{"formula": "Sc4Ga3BN8", "sg": "Pm", "case": "at 6 GPa", "xc": "HSE06", "theoretical smallest direct gap [eV]": 3.549}
{"formula": "Sc2Ga2YN5", "sg": "I-4m2", "xc": "HSEsol", "theoretical smallest direct gap [eV]": 2.949}
{"formula": "Sr2TiSnO6", "sg": "P4/mmm", "case": "at 4 GPa", "xc": "HSE06+D3(BJ)-ATM", "theoretical smallest direct gap [eV]": 3.940}
{"formula": "ordered Hf0.25Zr0.25Ti0.5O2", "sg": "Cmm2", "case": "uniaxial strain ε = -0.5% along [100]", "xc": "MS2", "theoretical smallest direct gap [eV]": 2.781}
{"formula": "ordered HfS0.5Se1.5", "case": "2D form", "xc": "PBE0@PBE", "theoretical smallest direct gap [eV]": 2.215}
{"formula": "cubic perovskite TiSrO3", "measured": "smallest direct gap = 3.75 eV (cubic perovskite, Γ-Γ)", "xc": "GW (G0W0@PBEsol)", "theoretical smallest direct gap [eV]": 3.653}
{"formula": "TiSi2C3", "sg": "Cmc21", "xc": "PBEsol", "theoretical smallest direct gap [eV]": 0.998}
{"formula": "GaAlO3", "sg": "R-3", "case": "ε_biax = +1.5% in the (0001) plane", "measured": "GaAlO3 (alloy, R-3c): band gap = 6.45 eV (film, XPS energy-loss onset)", "xc": "HSE06@PBE", "theoretical smallest direct gap [eV]": 5.551}